DFT results

Sb₂Se₃ in Pnma, Ti substitutional on Sb (Ti_{Sb}) (6-fold site), 12.5% Ti
functional: PBE+D3(BJ)
M_tot per cell: 0.999 Bohr magnetons
maximum site-projected spin moment: 0.708 Bohr magnetons

Ge₄S₂SeTe (010) in Cm, 7.9 Å film
functional: DFT-PBEsol
CBM depth below vacuum: 4.11 eV

ilmenite-type MgGeO₃ (0001), 18.3 Å film
functional: HSEsol
calculated minimum direct band gap: 5.608 eV
experimental value: bulk MgGeO3 (Pbca): optical gap 5.68 eV (polycrystal, 295 K, diffuse reflectance)

gallium scandium aluminum selenide (Ga₂ScAlSe₆) in R3
functional: PET-MAD-S 1.6+D3(BJ) (machine-learned potential)
θD from the mean sound velocity: 250.2 K